{"compound": "ordered Zr0.5Ti0.5Ge", "space_group": "Pmn21", "method": "r²SCAN", "D(E) averaged from about 0.2 eV below to about 0.2 eV above EF [states/eV per atom]": 0.268}
{"compound": "LaRh3Co3Sn4", "space_group": "P-6m2", "method": "PBE", "mean atomic volume [Å3/atom]": 18.0}
{"compound": "Ti3Co3GeSi2", "space_group": "P-62m", "system": "-0.8% biaxial strain parallel to (0001)", "method": "PBE", "mean atomic volume [Å3/atom]": 13.2}
{"compound": "ordered Cd0.5Hg0.5Te", "space_group": "P-4m2", "system": "+2% biaxial strain parallel to (100)", "method": "PBE", "strain energy [meV per atom]": 4.948, "average of the two in-plane principal stresses (tension taken as positive) [GPa]": 1.087}
{"compound": "Ni (nickel)", "system": "+0.75% biaxial strain parallel to (001)", "experimental value": "unstrained Ni (Fm-3m): saturation moment per atom 0.62 μB (ground state)", "method": "PBEsol", "magnetic moment [μB per atom]": 0.67}
{"compound": "Ti9Nb", "space_group": "P-6m2", "system": "+3% uniaxial strain along [0001], other dimensions held", "method": "PBEsol", "D(E) averaged from about 0.2 eV below to about 0.2 eV above EF [states/eV per atom]": 1.272, "strain energy [meV per atom]": 7.894, "σ_uniaxial (tensile > 0) [GPa]": 5.912}
{"compound": "Ga3AlSb4", "space_group": "P3m1", "system": "+1.5% shear strain between [1-100] and [11-20]", "method": "PBEsol", "remark": "doubtful: the gap is so narrow that the bands may be crossed or inverted", "calculated minimum vertical band gap [eV]": 0.050}
{"compound": "chalcopyrite zinc silicon diarsenide", "space_group": "I-42d", "system": "keeping the ZnGeAs2 lattice", "experimental value": "unstrained ZnSiAs2 (chalcopyrite, I-42d): Debye temperature 347 K (calorimetric, 0 K value, low-temperature specific heat)", "method": "PBEsol", "Debye temperature from elastic constants [K]": 357.9}
{"compound": "InGa2B2N5", "space_group": "I-4m2", "method": "PBE+D3(BJ)", "reciprocal of the direction-averaged inverse hole effective mass [m_0]": 0.456}
{"compound": "fct iron platinum", "system": "under 1.5 GPa", "experimental value": "FePt (P4/mmm): ordered moment 2.8 μB (for Fe, by neutron diffraction, on a bulk sample)", "method": "r²SCAN", "D(E) averaged from about 0.2 eV below to about 0.2 eV above EF [states/eV per atom]": 0.608, "average vF [10⁵ m/s]": 5.407, "spin polarization ratio near the Fermi energy [%]": -54.61, "largest local spin magnetic moment μ_spin [μB]": 3.273}
{"compound": "PdSi (palladium monosilicide)", "space_group": "P213", "method": "MACE-MPA-0 (machine-learned potential)", "incompressibility [GPa]": 116}
{"compound": "Ba2HfO4", "space_group": "I4/mmm", "method": "PBEsol", "calculated VBM–CBM gap [eV]": 3.37}
{"compound": "SnGe2STe2", "space_group": "Cm", "system": "uniaxial strain ε = -1% along [010]", "method": "LDA", "calculated minimum vertical band gap [eV]": 0.544}
{"compound": "Ta (elemental tantalum)", "space_group": "Im-3m", "system": "uniaxial strain ε = +1.6% along [110]", "method": "PBEsol", "D(E) averaged from about 0.2 eV below to about 0.2 eV above EF [states/eV per atom]": 1.353, "average vF [10⁵ m/s]": 5.867}
{"compound": "ordered Hf0.25Ti0.75O2", "space_group": "C2/m", "system": "+1.5% [100]/[010] shear strain", "method": "PBEsol", "reciprocal of the direction-averaged inverse hole effective mass [m_0]": 2.604, "strain energy [meV per atom]": 0.879, "σ_shear [GPa]": 1.727}
{"compound": "Pb2ZrTaO6", "space_group": "P4/mmm", "method": "LDA", "calculated VBM–CBM gap [eV]": 0.00}
{"compound": "Hf3VCN3", "space_group": "I4mm", "method": "LDA", "remark": "doubtful", "D(E) averaged from about 0.2 eV below to about 0.2 eV above EF [states/eV per atom]": 0.436}
{"compound": "PtAl3", "space_group": "C2/m", "method": "PBE", "mean atomic volume [Å3/atom]": 15.6}
{"compound": "Ga2Al5As7", "space_group": "C2", "system": "C2-type order, 52% pairs of dissimilar atoms", "method": "BLYP", "remark": "doubtful: it includes the strain energy of another functional's geometry", "energy relative to the C2 ordering with 48% unlike pairs [meV per atom]": 0.133}
{"compound": "Pd3Nb2Se8", "space_group": "Pbam", "system": "-2% biaxial strain parallel to (001)", "method": "r²SCAN", "maximum distance from Se to its first-shell neighbors [angstrom]": 2.631, "εzz (z normal to the (001) plane) [%]": 0.501}
{"compound": "4H-germanium", "experimental value": "Ge (Fd-3m): shear modulus 54.5 GPa (isotropic aggregate from single-crystal elastic data), Young's modulus 132 GPa, Poisson's ratio 0.26 (296 K), microindentation hardness 7.644 GPa, longitudinal speed of sound 5.41 km/s", "method": "PET-MAD-S 1.6 (machine-learned potential)", "VRH shear modulus G [GPa]": 36.21, "polycrystalline Young's modulus (Hill) [GPa]": 90.37, "structural energy difference relative to the P43212 form [meV per atom]": -192.1, "Poisson's ratio νH in the Hill approximation": 0.248, "empirical Vickers hardness estimate [GPa]": 5.467, "polycrystalline P-wave velocity [km/s]": 4.540}
{"compound": "KScPb2O6", "space_group": "Amm2", "system": "keeping the KScTi2O6 lattice", "method": "LDA", "conduction-band effective mass [m_0]": 0.22}
{"compound": "Hg8S3Se3Te2", "space_group": "P3m1", "method": "Stillinger-Weber (force field)", "mean atomic volume [Å3/atom]": 28.1}
{"compound": "ordered PtGe0.25Si0.75", "space_group": "Pm", "system": "uniaxial strain ε = -1% along [100]", "method": "PET-OMAD-S (machine-learned potential)", "strain energy [meV per atom]": 0.522, "σ_uniaxial (tensile > 0) [GPa]": -1.072}
{"compound": "TiWO4", "space_group": "I-4m2", "method": "r²SCAN", "mean atomic volume [Å3/atom]": 10.9}
{"compound": "molybdic anhydride-II", "experimental value": "MoO3 (α): band gap 3.0 eV (approximate, reported values vary from 2.7 to 3.2 eV)", "method": "GW (G₀W₀@PBE)", "calculated VBM–CBM gap [eV]": 3.14}
{"compound": "C15 YIr2", "space_group": "Fd-3m", "experimental value": "band gap 0 eV (a metal, no gap)", "method": "rSCAN", "calculated VBM–CBM gap [eV]": 0.00}
{"compound": "rock-salt mercury(II) selenide", "space_group": "Fm-3m", "experimental value": "HgSe (F-43m): volume 28.15 Å³/atom (diffraction)", "method": "PET-OMAD-S (machine-learned potential)", "mean atomic volume [Å3/atom]": 22.7}
{"compound": "B1 lithium chloride", "experimental value": "shear modulus 20.04 GPa (rock salt, 300 K, Hill average of measured single-crystal constants, ultrasonic pulse), Young's modulus 47.97 GPa (NaCl structure, polycrystal, 298 K, Voigt-Reuss-Hill average of single-crystal constants, from single-crystal elastic constants), C11 49.4 GPa (single crystal, 300 K), C12 23.1 GPa (single crystal, 295 K), C44 24.6 GPa (rock-salt, single crystal, 298 K), Poisson's ratio 0.245 (298 K)", "method": "PBE", "VRH shear modulus G [GPa]": 20.60, "polycrystalline Young's modulus (Hill) [GPa]": 50.93, "elastic constant C11 [GPa]": 52.68, "elastic constant C12 [GPa]": 21.88, "elastic constant C44 [GPa]": 25.04, "Poisson's ratio νH in the Hill approximation": 0.236}
{"compound": "Zn2GaAl3O8", "space_group": "Cm", "system": "+0.8% biaxial strain parallel to (100)", "method": "PBEsol", "strain energy [meV per atom]": 1.387, "average of the two in-plane principal stresses (tension taken as positive) [GPa]": 3.040}
{"compound": "CdSnSbBi", "space_group": "R3m", "method": "r²SCAN", "remark": "doubtful: it includes the strain energy of another functional's geometry", "formation energy per atom [eV atom⁻¹]": 0.16}
{"compound": "NaBiO2", "space_group": "P4mm", "experimental value": "NaBiO2 (C2/c): volume 15.60 Å³/atom (diffraction)", "method": "PBE+D3(BJ)", "mean atomic volume [Å3/atom]": 15.2}